First-principles data

r2SCAN meta-GGA run on Cd2GeSe4 (I-42m), +2.4% biaxial strain in the (001) plane, other dimensions held finished: calculated smallest direct gap = 1.753 eV
HSE06 hybrid DFT run on BeZnGe2P2As2 (P1) finished: volume = 20 Å³ per atom
r2SCAN meta-GGA run on CaPtAs (P-6m2) finished: phonon-limited resistivity at 300 K = 25 μΩ cm
DFT-LDA run on S4Se2Sn2Zr (P3m1), +3% uniaxial strain along [11-20] finished: calculated smallest direct gap = 1.005 eV
r2SCAN meta-GGA run on Al3BP3Sb (P3m1), at 2 GPa finished: lowest optical phonon at the zone centre (negative if imaginary) = 48.13 cm⁻¹
r2SCAN meta-GGA run on AgCoCuTi (F-43m) finished: formation energy = 0.1 eV per atom
HSE06 hybrid DFT run on CuFe2Pd3 (P4/mmm) finished: volume = 14 Å³ per atom
PET-OMat-S (machine-learned potential) run on Ag2PbSe2 (I4/mmm) finished: bulk modulus = 53 GPa
r2SCAN meta-GGA run on AgCl6NaSn2 (R3) finished: formation energy = -1.2 eV per atom
HSE06 hybrid DFT run on LiO4RbS (F-43m) finished: volume = 16 Å³ per atom; vs experiment: LiO4RbS (P21/c): volume = 15.01 Å³/atom (diffraction)
HSE06 hybrid DFT run on PbBiO2F (P21/m), +1.5% uniaxial strain along [001], other dimensions held finished: calculated smallest direct gap = 3.418 eV
HSE06+D3 run on BrIS2V (P-1) (remark: without LO-TO splitting) finished: highest zone-center phonon = 635 cm⁻¹
HISS run on As2GaIn3P2 (Pmm2) finished: energy of mixing from In3GaP4 and In3GaAs4 in the Pmm2 structure = 5.532 meV/atom
rev-vdW-DF2 run on Ba4SSe7Si2 (Pm) (remark: doubtful) finished: hole mass (harmonic mean over directions) = 0.545 m_e
HSE03 run on ordered PbGe0.5Sn0.5 (P3m1), -1.6% biaxial strain in the (0001) plane finished: calculated band gap = 0.0 eV
PET-OMAD-S (machine-learned potential) run on AsB4P2Sb (Pmm2), at 15 GPa finished: mean lattice thermal conductivity at 300 K = 196.9 W/(m K), mean lattice thermal conductivity at 300 K with a single isotope of each element = 223.1 W/(m K)